Simulation summary

Compound & Symmetry & Method & Remark & Result & measured \\
\hline
Nb5Ir4Pt & P4/mmm & r2SCAN & - & real relative permittivity (n² − k²) at 633 nm 8.7; dielectric loss factor ε″ at 633 nm wavelength 27 & - \\
Y2PdPt5 & Pbam & r2SCAN & - & shortest Y–Pd distance 2.87 Å; distance between nearest platinum atoms 2.88 Å & - \\
Ba4Pt2Bi5 & P2/m & r2SCAN+rVV10 & - & density of states at the Fermi level with spin-orbit coupling 0.37 per eV per atom & - \\
Sc3Pd4Zn & R-3m & r2SCAN & - & Drude plasma energy ħΩ_p 5.36 eV; RMS Fermi velocity 5.64 ×10⁵ m/s; ρ0 × λ 10.2 ×10⁻¹⁶ Ω m²; min. plasma freq. 5.28 eV; largest principal plasma frequency 5.53 eV; ρ × λ (best axis) 9.79 ×10⁻¹⁶ Ω m² & - \\
dizinc stannate & Cmmm & r2SCAN & - & shear modulus G 57.2 GPa; Young's modulus 154 GPa; transverse contraction ratio 0.35; density 6.36 g/cm3; bulk modulus B 164 GPa; Ranganathan–Ostoja-Starzewski anisotropy index 1.7 & Zn2SnO4 (inverse cubic spinel, Fd-3m): bulk modulus 150 GPa (300 K, high-pressure synchrotron powder XRD); Zn2SnO4 (spinel, Fd-3m): density 6.393 g/cm³ (X-ray density) \\
AgSn2(PO4)3 & R-3 & r2SCAN & - & conduction-band density-of-states effective mass 0.48 m_e; NC (300 K) 8.5e+18 cm^-3; energy of the next conduction band above the lowest one 1.06 eV; effective hole mass 27 m_e; hole density-of-states effective mass 18 m_e; Nv at 300 K 2e+21 cm^-3 & - \\
NbCrSi4 & C2/m & r2SCAN & - & DOS at the Fermi level 0.33 per eV per atom & - \\
ZrTi2Co3 & P4/mmm & r2SCAN & metallic, and in good metals electrons carry most of the heat & ratio of bulk modulus to shear modulus 1.98; speed of sound (longitudinal) 5.95 km s⁻¹; transverse sound velocity 3.27 km s⁻¹; average elastic wave velocity vm 3.64 km s⁻¹; Debye characteristic temperature 447 K; κ_min 1.2 W/(m K) & - \\
RaSiO3 & P212121 & r2SCAN & - & mean Bader effective charge QB of Ra 1.69 e; mean Bader effective charge QB of Si 3.30 e; mean Bader effective charge QB of O -1.66 e & - \\
Li2SnP2O7 & P-1 & r2SCAN & - & formation enthalpy -2.29 eV/atom & - \\
V4Mo5Cr & P4/mmm & r2SCAN & - & resistivity × MFP, worst axis 9.30 ×10⁻¹⁶ Ω m² & - \\
SrY2PtO5 & P4/mbm & r2SCAN & - & E_above_hull 52 meV atom⁻¹; E_coh per atom 6.26 eV/atom; density 7.34 g/cm3; ΔHf (incl. SOC) -2.931 eV/atom & - \\
Ga5AlSn & P4/mmm & r2SCAN & - & number of 4s electrons per gallium atom in filled states 1.2; mean energy of the filled gallium 4s states measured from the Fermi level -5.45 eV; number of 4p electrons per gallium atom in filled states 1.9; mean energy of the filled gallium 4p states measured from the Fermi level -4.34 eV; number of 3p electrons per aluminum atom in filled states 1.8; mean energy of the filled aluminum 3p states measured from the Fermi level -5.00 eV & - \\
YPd4Sn & C2/m & r2SCAN & - & interband ε2 at 0.5 eV 60; interband ε2 at 0.75 eV 59; interband ε2 at 1 eV 37; interband ε2 at 1.25 eV 27; interband ε2 at 1.5 eV 21; interband ε2 at 2 eV 15 & - \\
Rb2CoFeS4 & Fddd & r2SCAN+rVV10 & - & magnetisation μ0M 0.057 T; spin polarization ratio at the Fermi level 100 % & - \\
Ni2BiAs & Pbcm & r2SCAN & - & cell volume per atom 16.7 Å^3/atom & - \\